formula, symmetry, case, expt., functional, remark, result
zinc-blende BP, F-43m, "phosphorus-site oxygen (OP), substituted fraction x = 1/27", -, r2SCAN meta-GGA, -, lattice constant a 4.517 angstrom; mean dopant-site bond length (CN = 4) 1.907 angstrom; volume change per atom -0.977 %
In6P2As3Sb, Cm, -, -, r2SCAN meta-GGA, -, atomic volume 28.6 Å³/atom
PtNiAl2, P2_1, "(100) face, film 9.5 angstroms in thickness", -, DFT (PBEsol), -, electron work function 4.61 eV
IrO2, P4_2/mnm, "(100) face, film 11.4 angstroms in thickness", -, DFT (PBE), -, E_surf 1.90 J m-2
HfWO4, P-1, "(100) face, film 5.0 angstroms in thickness", -, DFT-LDA, -, ionization energy 3.59 eV
SiC2O6, C222, -, -, PBE+D3, doubtful, reciprocal of the direction-averaged inverse hole effective mass 2.419 m0
thortveitite-type In2Si2O7, -, -, -, SevenNet-l3i5 (machine-learned potential), -, formation enthalpy -2.25 eV atom⁻¹
NaHg2, P6/mmm, "(10-10) surface, 13.4 Å film", "bulk NaHg2 (hexagonal, P6/mmm): band gap = 0 eV (a metal, no gap)", DFT (PBE), -, calculated band gap 0.00 eV
AlSe, C2/m, "isolated sheet, number of layers: 5", -, DFT-LDA, -, reciprocal of the direction-averaged inverse hole effective mass 0.836 m0
Hf5NbC6, P-3m1, "niobium-site tantalum (TaNb), substituted fraction x = 1/4", -, DFT (PBEsol), -, substitution energy E_sub -0.20 eV
Pd5In3, Pbam, -, -, DFT-LDA, -, D(E) averaged from about 0.4 eV below to about 0.4 eV above EF 0.344 states/eV per atom
W2Mo2S7Se, Pm, -, -, PBE+D3(BJ), -, lattice constant a 5.482 angstrom; lattice constant b 3.168 angstrom; unit-cell edge length c 12.20 angstrom
MnP-type FeP, Pnma, "(100) surface, 5.1 Å film", -, DFT (PBEsol), not the ground state, ⟨dNN⟩ 2.216 angstrom; separation of the film's two opposite outermost atomic planes 4.395 angstrom; minimum distance between any two atoms 2.197 angstrom
D024 TiNi3, -, -, -, DFT (PBE), -, calculated band gap 0.00 eV
In3Ga2AlN6, Cm, "gallium-site mercury (HgGa) (site 1 of 2), substituted fraction x = 1/6", -, DFT (PBEsol), doubtful, net spin magnetic moment per cell 0.170 μ_B; maximum local spin moment 0.033 μ_B
Cu2WP2Cl2, -, "Nb substituting for W in a sheet, 1 in 4", -, r2SCAN meta-GGA, -, substitution energy E_sub -1.31 eV
3C-SiC, F-43m, "(110) surface, 13.9 Å film, hydrogen-capped", -, DFT (PBE), -, surface energy γ relative to the bulk crystal and gas-phase H2 -0.104 J m-2
SnSb2S2Te2, R-3m, "Ag substituting for Sn, 25% Ag", -, r2SCAN meta-GGA, -, lattice constant a 4.125 angstrom; unit-cell edge length c 37.84 angstrom; mean dopant-site bond length (CN = 6) 2.804 angstrom; volume change per atom -2.236 %
KNaMg2F6, P4/mmm, -, -, r2SCAN meta-GGA, -, lattice constant a 3.935 angstrom; unit-cell edge length c 7.866 angstrom
Ti2TaWN2, P4mm, "(110) face, film 8.6 angstroms in thickness", -, DFT (PBE), -, electron work function 3.64 eV
Mo, Im-3m, "(111) face, film 8.1 angstroms in thickness", Mo (Im-3m): mean surface energy = 3 J/m², r2SCAN meta-GGA, -, E_surf 3.29 J m-2
AgBP2S6, C2, -, -, rVV10, -, average spacing between adjacent layers 6.373 angstrom
ScZnInO4, R3m, "zinc-site gold (AuZn), substituted fraction x = 1/4", -, DFT (PBEsol), -, substitution energy E_sub 4.34 eV
InGaS2, P6_3mc, "isolated sheet, number of layers: 4", -, HSE06+D3(BJ), doubtful, E_vac − E_CBM 5.09 eV
Sc3AlN4, Pmmm, "neutral scandium-on-aluminum antisite defect (ScAl), +0.75% equibiaxial strain in (100) ∥ cubic {110}, supercell size: 32 atoms, pure elemental reservoirs", -, DFT-LDA, doubtful: it includes the strain energy of another functional's geometry, ΔEf -2.08 eV
Ca2AsCl, P3m1, -, -, DFT (PBEsol), -, static dielectric constant κ 9.9
YAl4N5, C2/m, "(100) face, film 8.7 angstroms in thickness", -, DFT (PBEsol), -, ⟨dNN⟩ 1.972 angstrom; separation of the film's two opposite outermost atomic planes 7.613 angstrom; minimum distance between any two atoms 1.882 angstrom
ZrN, P6_3/mmc, -, -, r2SCAN meta-GGA, -, D(E) averaged from about 0.2 eV below to about 0.2 eV above EF 0.251 states/eV per atom; mean Fermi speed 4.766 10⁵ m/s
Si4C, Cm, "neutral silicon vacancy (VSi) (site 1 of 8), calculated in a cell of 30 atoms", -, DFT (PBEsol), -, D(E) averaged from about 0.4 eV below to about 0.4 eV above EF 0.196 states/eV per atom
Si3GeSn2, P3m1, "(11-20) face, slab thickness 6.3 Å, H-passivated", -, HSE06 hybrid DFT, -, calculated band gap 2.13 eV
Pb2ZrNbO6, P4/m, -, -, DFT (PBEsol), -, D(E) averaged from about 0.4 eV below to about 0.4 eV above EF 0.319 states/eV per atom
Cd4HgZnSe3Te3, Cm, -, -, r2SCAN meta-GGA, -, electron band mass 0.07 m0